First-principles data

With RPA@r2SCAN, we obtain for LiScTe$_2$ (P$\bar{3}$m1) a formation enthalpy of -1.4 eV atom⁻¹.
Calculations on Hf$_2$MoPt (Fm$\bar{3}$m) with TM yield a cell volume per atom of 17 Å³ per atom.
With PBEsol+D3, we obtain for ordered InSe$_{0.5}$S$_{0.5}$ (R3m) a cell volume per atom of 27 Å³ per atom.
Calculations on In$_2$AlGaTe$_4$ (I$\bar{4}$2m) with r2SCAN (remark: without LO-TO splitting) yield a highest optical phonon frequency at Γ of 327 1/cm.
With r2SCAN, we obtain for V$_6$RuMo (Amm2) a cell volume per atom of 13 Å³ per atom.
Calculations on MnAu$_2$ (I4/mmm) with WC (remark: doubtful) yield an avg. Fermi velocity v$_F$ of 7.816 10⁵ m/s.
Calculations on TlScF$_6$ (R$\bar{3}$) (+2.4% [0001] uniaxial strain) with HSE06+BSE yield a binding energy of the lowest zero-momentum exciton of 1.831 eV, a lowest dipole-allowed exciton energy of 4.477 eV and an index of refraction at 589 nm (excitons included) of 1.691.
With r2SCAN, we obtain for BaGaNbO$_5$ (C2/c) a hole effective mass (harmonic mean over directions) of 2.856 m_e and a maximum zone-centre phonon frequency ω$_{max}$ of the modelled cell of 869.3 1/cm.
Calculations on Lu$_2$Se$_3$ (C2/c) with r2SCAN+SOC yield a cell volume per atom of 27 Å³ per atom.
With PBEsol, we obtain for V$_3$Mn$_6$Zn$_2$Cd (Cmmm) (remark: doubtful) a cell volume per atom of 13 Å³ per atom.
Calculations on CaYIrRh3 (R3m) with HSE06 yield a softest optical mode frequency at q = 0 (negative if unstable) of 71.66 1/cm.
With HSE06+D3, we obtain for CdPSeS2 (C2/m) (remark: without LO-TO splitting) a highest optical phonon frequency at Γ of 580 1/cm.
With MS0, we obtain for La$_2$Ag$_2$O$_5$ (C2/m) (remark: doubtful: it includes the strain energy of another functional's geometry) a formation enthalpy of -2.1 eV atom⁻¹.
With r2SCAN, we obtain for AlB3P2Bi2 (Cmm2) a softest optical mode frequency at q = 0 (negative if unstable) of -115.2 1/cm.
With AM05, we obtain for ScAl$_2$F$_9$ (P$\bar{3}$m1) (remark: doubtful) a hole effective mass (harmonic mean over directions) of 2.756 m_e.
Calculations on NiO (R$\bar{3}$m) (-2.25% [11$\bar{2}$0] uniaxial strain) with r2SCAN+SOC yield a calculated band gap E$_g$ of 2.3 eV. Experiment gives unstrained NiO (R-3m) a band gap of 4.0 eV (powder, O K-edge x-ray emission and absorption).
With bond-order (force field), we obtain for wurtzite CdTe (-1% [0001] uniaxial strain) a cell volume per atom of 34 Å³ per atom. In experiments on unstrained CdTe (F-43m), the volume is 34.01 Å³/atom (diffraction).
Calculations on V$_3$PtGeSi$_3$ (P4mm) with PET-MAD-S 1.6 (machine-learned potential) yield a cell volume per atom of 13 Å³ per atom.
Calculations on Sb$_2$Al$_3$P$_5$ (I$\bar{4}$m2) (under an applied pressure of 3 GPa) with r2SCAN (remark: without LO-TO splitting) yield a highest optical phonon frequency at Γ of 475 1/cm.
Calculations on W$_2$TiSi$_2$C$_5$ (P3m1) with PET-MAD-S 1.6 (machine-learned potential) yield a formation enthalpy of 0.1 eV atom⁻¹.
With r2SCAN, we obtain for Sc2S3 (C2/m) (-0.75% uniaxial strain along [010]) a calculated E$_g$^dir of 1.642 eV. Experimentally, Sc2S3 (Fddd) has an optical gap of 2.53 eV (at an unstated temperature, by diffuse reflectance, on a powder).
Calculations on hexagonal diamond (C) with PBEsol yield a calculated E$_g$^dir of 4.918 eV. Measurements on C (diamond, Fd-3m) find a smallest direct gap of 7.3 eV (Γ25'v to Γ15c).
Calculations on TiTaCu$_2$ (P2/m) with OFR2 (remark: doubtful: it includes the strain energy of another functional's geometry) yield a formation enthalpy of 0.2 eV atom⁻¹.
Calculations on BaSrCdB$_2$O$_6$ (Cm) with HISS yield a polycrystalline transverse sound velocity of 2.787 km s⁻¹ and a Debye characteristic temperature from elastic data of 395.6 K.